crystal, symmetry, case, theory, theoretical VBM–CBM gap [eV], measured
ordered W0.5Mo0.5S2, "P-6m2, #187", -, HSE06@PBE, 1.40, "W0.5Mo0.5S2 (alloy, P63/mmc): band gap 1.4 eV (photoluminescence at ambient conditions)"
Mn2SeTe, C222, +2% uniaxial strain along [001], PBEsol, 0.82, "Mn2SeTe (alloy, P63mc): band gap 2.7 eV (film, UV-visible optical transmission)"